First-principles data

[r2SCAN] Sr2Bi2O2S3 in C2/m, monoclinic: hole mass (harmonic mean over directions) = 0.552 m_e
[MACE-MPA-0+D3(BJ) (machine-learned potential)] kesterite Cu2ZnGeS4 in I-4, tetragonal, (110) plane strained biaxially by +3% (remark: without LO-TO splitting): highest zone-center phonon frequency = 344 cm⁻¹
[MACE-MPA-0 (machine-learned potential)] ScZrCu4Ga2 in P-6m2: volume = 15.6 Å³ per atom
[PBEsol+DMFT] Mn2Co3Ga in Cmmm, orthorhombic: largest lasting moment of a d shell in the paramagnet = 3.290 μB, largest instantaneous moment of a d shell = 3.504 μB
[PBEsol] CsNbCl6 in R-3, rhombohedral, pressurized to 2 GPa (remark: without LO-TO splitting): highest zone-center phonon frequency = 371 cm⁻¹
[GLLB-SC] Sb2SO6 in C2/c, monoclinic, ε_biax = -2.25% in the (010) plane, all other strains zero: computed smallest direct gap = 5.278 eV
[PET-MAD-S 1.6 (machine-learned potential)] HfV5W2 in I4/mmm, tetragonal: bulk modulus = 173 GPa
[r2SCAN] RhCu7 in Fm-3m, cubic: formation energy = 0.00 eV per atom
[PBEsol] HfTi3C2 in Pm, monoclinic: bulk modulus = 142 GPa
[HSE06] Zr2NbMo5 in C2/m, monoclinic: elastic Debye temperature = 360.4 K
[WC] Sc2MoAl2Ga in C2/m, monoclinic: density of states within about 0.2 eV of the Fermi level = 0.778 states/eV per atom
[PBEsol] wurtzite AlN in P63mc, +3.38% shear strain between [0001] and [11-20]: lowest optical phonon at the zone centre (negative if imaginary) = 234.9 cm⁻¹, mean electronic relative permittivity = 4.571, long-wavelength refractive index (mean over directions) = 2.138 [lab value: unstrained AlN (P63mc): electronic permittivity 4.6, refractive index 2.2]
[PBEsol] PbCdS2 in Pmn21, at 1 GPa (remark: without LO-TO splitting): highest zone-center phonon frequency = 260 cm⁻¹
[PBEsol] GdCuOSe in P4/nmm, tetragonal, +0.75% [100] uniaxial strain: lowest optical phonon at the zone centre (negative if imaginary) = 58.70 cm⁻¹
[r2SCAN] ZrIn2Ga in I4/mmm, tetragonal, pressurized to 1.5 GPa: lowest optical phonon at the zone centre (negative if imaginary) = 89.62 cm⁻¹
[r2SCAN] YPdAl5 in P4/mmm, tetragonal: resistivity at 300 K = 12.1 μΩ cm
[rVV10] 1T-VTe2 in P-3m1, trigonal: volume = 26.6 Å³ per atom [lab value: VTe2 (C2/m): volume 24.47 Å³/atom (diffraction)]
[r2SCAN+SOC] LuCu4In in F-43m, +3.6% biaxial strain in the (001) plane: volume = 15.5 Å³ per atom
[HSE06] Ag2Rh3Zn in P4/mmm, tetragonal (remark: doubtful): volume = 15.2 Å³ per atom
[r2SCAN] Ti2CuAl3 in P3m1, trigonal (remark: without LO-TO splitting): highest zone-center phonon frequency = 344 cm⁻¹
[SevenNet-l3i5 (machine-learned potential)] In2GaAlSb3P in Cm: bulk modulus = 44 GPa
[HSE06] SrZnO2 in Pnma, orthorhombic, pressurized to 4 GPa (remark: without LO-TO splitting): highest zone-center phonon frequency = 669 cm⁻¹
[HSE06] Ti2Au3 in C2/m (remark: doubtful): volume = 17.0 Å³ per atom
[HSE12s] IrPdCuGa in F-43m, cubic, pressurized to 2.5 GPa: computed band gap = 0.00 eV